Calculated properties

formula; symmetry; theory; result; observed
Na2Pd2In; Immm; r²SCAN+rVV10; "crystallographic density Dx 5.82 g/cm³; ΔE vs. competing phases 107 meV atom⁻¹; E_coh per atom 3.00 eV atom⁻¹; N(EF) 0.30 per eV per atom"; -
spinel CdGa2O4; Fd-3m; DFT-HSE06; formation energy per atom -1.72 eV atom⁻¹; formation enthalpy = -1356 kJ/mol (298 K, Kubaschewski's thermochemical tables)
KTaW8Se6S12; P63/mmc, #194; r²SCAN+rVV10; calculated electronic band gap 1.73 eV; -
TlIn2F7; Imm2, #44; r²SCAN+rVV10; "shear modulus of elasticity 31 GPa; Young's modulus E 76 GPa"; -